{"formula": "Rb2Te (rubidium telluride)", "sg": "#194", "case": "pressurized to 4.5 GPa", "xc": "vdW-DF-cx", "electron band mass [m0]": 0.26}
{"formula": "Ge1 Sn1 Te2", "sg": "#166", "case": "+3.6% equibiaxial strain in (0001), other strain components zero", "xc": "LDA", "ΔE vs. the undeformed cell [meV atom⁻¹]": 27.10, "mean biaxial stress (tension positive) [GPa]": 3.902}
{"formula": "Sc (scandium)", "sg": "#166", "xc": "PBE", "cell volume per atom [Å3/atom]": 24.7, "expt.": "Sc (P63/mmc): volume = 24.81 Å³/atom (diffraction)"}
{"formula": "zinc-blende GaSb", "sg": "F-43m", "case": "on the lattice of AlSb", "xc": "HSE06", "computed E_gap [eV]": 0.61, "expt.": "unstrained GaSb (F-43m): band gap = 0.8 eV (80 K, optical absorption edge)"}
{"formula": "Pd3Fe intermetallic", "sg": "#221", "case": "using the Ni3Fe cell parameters", "xc": "TPSS", "total magnetic moment per atom [μB/atom]": 0.96, "expt.": "unstrained Pd3Fe (Cu3Au type, Pm-3m): saturation moment per atom = 1.06 μB (300 K)"}
{"formula": "LuF3 (lutetium fluoride)", "sg": "#164", "case": "ε_[0001] = -1.2%, uniaxial", "xc": "SevenNet-0 (machine-learned potential)", "ΔE vs. the undeformed cell [meV atom⁻¹]": 1.939, "longitudinal stress in uniaxial tension (+) or compression (−) [GPa]": -3.841}
{"formula": "MgPt intermetallic", "sg": "#198", "case": "under biaxial strain of -0.5% in the (001) plane", "xc": "PBE", "cell volume per atom [Å3/atom]": 16.4}
{"formula": "Fe9Co7", "sg": "Pm-3m", "xc": "PBE", "a [Å]": 5.688, "density [g/cm^3]": 8.258, "mean NN distance [Å]": 2.462, "shortest Fe–neighbor distance in the first coordination shell [Å]": 2.462, "d_max from Fe to its first coordination shell [Å]": 2.464}
{"formula": "Al2 N1 P1", "sg": "#115", "xc": "r2SCAN", "cell volume per atom [Å3/atom]": 14.8}
{"formula": "cobalt nickel oxide (CoNiO2)", "sg": "#10", "case": "under biaxial strain of -2.4% in the (001) plane", "xc": "rigid-ion Morse (force field)", "remark": "doubtful: it relaxed to a cell whose proportions differ from the given one's by over 8%", "cell volume per atom [Å3/atom]": 9.1}
{"formula": "Ge2 Pd5 Si3", "sg": "#12", "xc": "r2SCAN", "ΔE_f [eV atom⁻¹]": -0.30}
{"formula": "tungsten molybdenum oxide (WMoO6)", "sg": "#103", "case": "under biaxial strain of +1% in the (001) plane", "xc": "PBEsol", "computed smallest direct gap [eV]": 0.652}
{"formula": "Au3Cu5Sb8", "sg": "P-3m1", "case": "+2% biaxial strain in the (0001) plane", "xc": "r2SCAN", "density of states within about 0.4 eV of the Fermi energy [states/eV per atom]": 0.421, "ΔE vs. the undeformed cell [meV atom⁻¹]": 7.075, "mean biaxial stress (tension positive) [GPa]": 2.811}
{"formula": "Sc1 Se1 Te1 Tl1", "sg": "#160", "xc": "MACE-MPA-0 (machine-learned potential)", "G_VRH [GPa]": 20.28, "isotropic Young's modulus in the Voigt–Reuss–Hill (VRH) scheme [GPa]": 50.67, "elastic stiffness coefficient c11 [GPa]": 63.01, "elastic stiffness coefficient c12 [GPa]": 15.16, "elastic stiffness coefficient c13 [GPa]": 21.63, "elastic stiffness coefficient c33 [GPa]": 60.70}
{"formula": "hafnium zirconium oxide (Hf3ZrO8)", "sg": "#115", "case": "under biaxial strain of +1.6% in the (100) plane", "xc": "AM05", "electron band mass [m0]": 0.98}
{"formula": "RuFe2Pd", "sg": "P4/mmm", "xc": "PBE", "remark": "not the ground state", "density of states within about 0.2 eV of the Fermi energy [states/eV per atom]": 1.533, "spin polarisation of the electronic states near the Fermi level [%]": -30.49, "largest atomic spin magnetic moment [Bohr magnetons]": 2.989}